Calculated properties

r2SCAN+rVV10 gives polar orthorhombic (Pca21) ZrO2 with Sc on 6.25% of the cation sites and compensating vacancies on 1.56% of the O sites ((111) film at -3% biaxial strain, one quasi-random Zr30Sc2O63 cell) (remark: not checked against measurements) a lattice constant a of 5.190 Å, a cell length b of 5.006 Å and a lattice parameter c of 5.055 Å.

r2SCAN+rVV10 predicts that anatase TiO₂ co-doped with 1 Nd and 1 Ta on Ti sites per 8 formula units (relaxed to zero stress, lowest-energy configuration sampled, SG P1, axes as in ideal anatase, a ≤ b) (remark: not checked against measurements) has an a of 3.768 Å, a unit-cell dimension b of 3.810 Å, a c of 10.397 Å, a volume per formula unit of 37.30 Å³ and a max. cell-angle deviation from 90° of 1.4 deg.

DFT-r2SCAN gives PdAl₂ (Fm3̄m) an a of 5.903 Å.

r2SCAN+rVV10 predicts that wz-Al₀.₇₅Sc₀.₂₅N with Zr and compensating vacancies on 6.25% and 2.08% of the cation lattice sites, respectively ((0001)-oriented film at -2% biaxial strain, single Al₃₂Sc₁₂Zr₃N₄₈ special quasirandom structure) (remark: not checked against measurements) has a lattice constant a of 3.210 Å and a lattice parameter c of 5.044 Å.

DFT-PBEsol predicts that polar o-Hf₀.₅Zr₀.₅O₂ with 12.5% of the cations replaced by La and 3.12% of the O sites left vacant as compensation ((001)-oriented film at +2% biaxial strain, single Hf₁₄Zr₁₄La₄O₆₂ special quasirandom structure) (remark: not checked against measurements; the polar phase is strongly distorted) has a lattice constant a of 5.384 Å, a cell length b of 5.208 Å and a lattice parameter c of 5.088 Å.

DFT-PBEsol predicts that Hf₀.₅Zr₀.₅O₂ in space group Pca2₁ (No. 29) ((011)-oriented film at 0% biaxial strain, single Hf₁₆Zr₁₆O₆₄ special quasirandom structure) (remark: not checked against measurements) has a lattice constant a of 5.242 Å, a cell length b of 5.034 Å and a lattice parameter c of 5.056 Å.

DFT-PBEsol predicts that polar o-ZrO₂ with 6.25% of the cations replaced by La and 1.56% of the O sites left vacant as compensation ((111)-oriented film at +2% biaxial strain, single Zr₃₀La₂O₆₃ special quasirandom structure) (remark: not checked against measurements) has a lattice constant a of 5.324 Å, a cell length b of 5.119 Å and a lattice parameter c of 5.147 Å.

DFT-PBEsol gives anatase TiO₂ co-doped with 4 Mg and 8 Ta on Ti sites per 12 formula units (lowest-energy configuration in the search, zero-stress geometry, symmetry P1̄, a ≤ b along the parent anatase axes) (remark: not checked against measurements) an a of 3.884 Å, a unit-cell dimension b of 3.896 Å, a c of 10.041 Å, a volume per formula unit of 37.99 Å³ and a max. cell-angle deviation from 90° of 0.4 deg.

DFT (LDA) predicts that La-doped anatase TiO₂ with 2 La substituting for Ti and 1 oxygen vacancy per 16 formula units (most stable configuration found, fully relaxed, Pm symmetry, ideal anatase axes, a ≤ b) (remark: not checked against measurements; the anatase cell is partly reconstructed; functionals give different space groups) has an a of 3.747 Å, a unit-cell dimension b of 3.799 Å, a c of 9.661 Å, a volume per formula unit of 34.37 Å³ and a max. cell-angle deviation from 90° of 1.3 deg.

DFT-r2SCAN gives polar o-ZrO₂ with 6.25% of the cations replaced by Er and 1.56% of the O sites left vacant as compensation ((111)-oriented film at -2% biaxial strain, single Zr₃₀Er₂O₆₃ special quasirandom structure) (remark: not checked against measurements) a lattice constant a of 5.244 Å, a cell length b of 5.054 Å and a lattice parameter c of 5.104 Å.

DFT-r2SCAN gives ScZn₂ (P6₃/mmc) an a of 5.219 Å and a c of 8.400 Å. As measured, it has a = 5.251, c = 8.477 Å (single crystal, single-crystal diffraction).

DFT-PBEsol gives anatase TiO2 ((001) film clamped to the lattice of LaNiO3, space group I41/amd, the ideal anatase cell's axes a ≤ b) (remark: not checked against measurements) an a of 3.796 Å, a unit-cell dimension b of 3.796 Å, a c of 9.456 Å and a volume per formula unit of 34.06 Å³.

r2SCAN+rVV10 predicts that zinc blende Al₀.₇₅Sc₀.₂₅N doped with 2.08% Gd on the cation sites (zero external stress, random alloy modelled by one Al₃₅Sc₁₂GdN₄₈ SQS) (remark: not checked against measurements) has a lattice constant a of 4.510 Å.

r2SCAN+rVV10 predicts that N-substituted o-HfO₂ (Pca2₁, polar) with N on 3.12% of anion sites and compensating vacancies on 1.56% of O sites (+2% biaxially strained (001) film, modeled with a cell of Hf₃₂O₆₁N₂) (remark: not checked against measurements) has a lattice constant a of 5.332 Å, a cell length b of 5.120 Å and a lattice parameter c of 5.005 Å.

DFT-r2SCAN predicts that NbPd₂ (Immm) has an a of 2.8291 Å, a unit cell dimension b of 3.928 Å and a c of 8.4125 Å.

DFT-r2SCAN gives HfMoP (P6̄2m) an a of 6.902 Å and a c of 3.405 Å.

DFT-r2SCAN predicts that YPdZn (Pnma) (lattice parameters b < a < c) has an a of 6.968 Å, a unit cell dimension b of 4.144 Å and a c of 8.064 Å.

DFT-PBEsol gives GaN (wurtzite), Zn content 16.7% and Zr content 16.7% of cation sites ((0001)-oriented film at -2% biaxial strain, single Ga₃₂Zn₈Zr₈N₄₈ special quasirandom structure) (remark: not checked against measurements) a lattice constant a of 3.202 Å and a lattice parameter c of 5.307 Å.

r2SCAN+rVV10 gives In-substituted wurtzite AlN (33.3% cation-site substitution) ((0001)-oriented film at +2% biaxial strain, single Al₃₂In₁₆N₄₈ special quasirandom structure) (remark: not checked against measurements) a lattice constant a of 3.307 Å and a lattice parameter c of 5.157 Å.

DFT-PBEsol gives perovskite SrTiO₃ with 2 substitutional Ga_Ti and 1 V_O in 4 formula units (lowest arrangement found, stress-free, space group Amm2, pseudocubic axes a ≤ b ≤ c) (remark: not checked against measurements) an a of 3.862 Å, a unit-cell dimension b of 3.905 Å, a c of 3.945 Å, a volume per formula unit of 59.50 Å³ and a mean angle subtended at a shared anion by adjacent octahedral cations of 169.3 deg.

r2SCAN+rVV10 predicts that Y-substituted wurtzite Al₀.₆₇Sc₀.₃₃N (16.7% cation-site substitution) ((0001)-oriented film at -1% biaxial strain, single Al₂₄Sc₁₆Y₈N₄₈ special quasirandom structure) (remark: not checked against measurements) has a lattice constant a of 3.370 Å and a lattice parameter c of 5.083 Å.

DFT-r2SCAN gives FeB-type YNi (Pnma) (axes b < c < a) an a of 7.191 Å, a unit cell dimension b of 4.074 Å and a c of 5.486 Å. As measured, it has a = 7.12 Å (single crystal, single-crystal rotation and Weissenberg X-ray photographs, on the paper's own axes).

r2SCAN+rVV10 predicts that Sc-substituted wurtzite AlN (25% cation-site substitution) ((0001)-oriented film at +1% biaxial strain, single Al₃₆Sc₁₂N₄₈ special quasirandom structure) (remark: not checked against measurements) has a lattice constant a of 3.252 Å and a lattice parameter c of 4.943 Å.

DFT-r2SCAN gives AlN (wurtzite), Mg content 16.7% and Ta content 8.33% of cation sites (zero external stress, random alloy modelled by one Al₃₆Mg₈Ta₄N₄₈ SQS) (remark: not checked against measurements) a lattice constant a of 3.184 Å and a lattice parameter c of 5.033 Å.

r2SCAN+rVV10 predicts that polar orthorhombic (Pca21) ZrO2 with Mg on 3.12% of the cation sites and compensating vacancies on 1.56% of the O sites ((111) film at -1% biaxial strain, one quasi-random Zr31MgO63 cell) (remark: not checked against measurements) has a lattice constant a of 5.240 Å, a cell length b of 5.047 Å and a lattice parameter c of 5.075 Å.

DFT-r2SCAN gives MoNiP₈ (P3̄1c) an a of 6.239 Å and a c of 8.754 Å. In experiments on it, a = 6.222, c = 8.73 Å (diffraction).

DFT-r2SCAN predicts that NiSbSe (P2₁3) has an a of 6.101 Å. In the lab, it shows a = 6.087 Å (diffraction).

r2SCAN+rVV10 predicts that rock-salt MgO with 1 Be for Mg in 16 formula units ((001) film at -2% biaxial strain, space group Cm, pseudocubic axes a ≤ b) (remark: not checked against measurements) has an a of 4.091 Å, a unit-cell dimension b of 4.091 Å, a c of 4.228 Å, a volume per formula unit of 17.69 Å³ and a max. cell-angle deviation from 90° of 0.2 deg.

DFT-r2SCAN predicts that zirconium diphosphide (Pnma) (lattice parameters b < a < c) has an a of 6.517 Å, a unit cell dimension b of 3.528 Å and a c of 8.793 Å. In the lab, it shows a = 6.505, b = 3.517, c = 8.757 Å (diffraction, on the paper's own axes).

DFT (LDA) predicts that perovskite-phase SrHfO₃ with Y occupying 1 of the Hf sites and F occupying 1 of the O sites in 8 formula units (minimum-energy configuration among those sampled, fully optimized, P1 symmetry, a ≤ b ≤ c in pseudocubic notation) (remark: not checked against measurements) has an a of 4.053 Å, a unit-cell dimension b of 4.059 Å, a c of 4.060 Å, a volume per formula unit of 66.79 Å³, a mean angle subtended at a shared anion by adjacent octahedral cations of 153.9 deg and a max. cell-angle deviation from 90° of 0.6 deg.

DFT-PBEsol predicts that polar o-HfO₂ co-doped with cation-site Sc (12.5%) and anion-site F (6.25%) (zero external stress, random alloy modelled by one Hf₂₈Sc₄O₆₀F₄ SQS) (remark: not checked against measurements) has a lattice constant a of 5.224 Å, a cell length b of 5.017 Å and a lattice parameter c of 5.054 Å.

DFT-PBEsol predicts that magnesium and hafnium co-doped GaN, hexagonal BN-like polymorph with planarity enforced, 12.5% and 12.5% of cation sites respectively (zero external stress, random alloy modelled by one Ga₃₆Mg₆Hf₆N₄₈ SQS) (remark: not checked against measurements) has a lattice constant a of 3.398 Å and a lattice parameter c of 4.626 Å.